DFT results

- InO (P41212): DSH calculated band gap 4.4 eV
- RuRh2CoAl4 (R-3m): DFT (PBEsol) formation energy -0.9 eV per atom
- Ga3B2P2Sb3 (I-4m2): hybrid DFT (HSE06) (remark: doubtful: it includes the strain energy of another functional's geometry) formation energy 0.1 eV per atom
- Ba3Mg3In2Ga (P-62m), +1% equibiaxial strain in (11-20): DFT (r2SCAN) lattice constant a 8.217 Å, lattice constant c 5.138 Å, density 4.378 g/cm³, mean distance to the nearest neighbour 3.262 Å, shortest distance from Ba to its first shell of neighbours 3.423 Å, longest distance from Ba to its first shell of neighbours 4.286 Å
- GaAlNAs (Pmm2): DFT (PBEsol) volume 16 Å³ per atom
- CuCoRhF6 (P312): PET-OMat-S (machine-learned potential) (remark: without LO-TO splitting) highest zone-center phonon frequency 439 cm⁻¹
- BiO2 (C2/c): DFT (PBEsol) calculated band gap 1.1 eV [experiment: optical gap = 2.0 eV (at an unstated temperature)]
- WSeTe (P-3m1): r2SCAN+D3(BJ) volume 23 Å³ per atom